Simulation summary

Crystal; Space group; Method; Result; observed
cesium iodate; R3m; revTPSS; "unit-cell parameter a 6.643 Å; c 8.168 Å"; a = 6.605 Å
lithium metagermanate; Cmc2₁; PBE0; "unit-cell parameter a 9.601 Å; b lattice parameter 5.461 Å; c 4.859 Å"; a = 9.634, b = 5.481, c = 4.843 Å (diffraction, on the paper's own axes)
cesium hexafluorohafnate; P-3m1; revTPSS; "unit-cell parameter a 6.440 Å; c 5.150 Å"; a = 6.39, c = 5 Å (hexagonal, powder, X-ray diffraction card)
A15 Ti3Ir; Pm-3n; DFT-r2SCAN; unit-cell parameter a 5.004 Å; a = 5.007 Å (Cr3Si type (A15))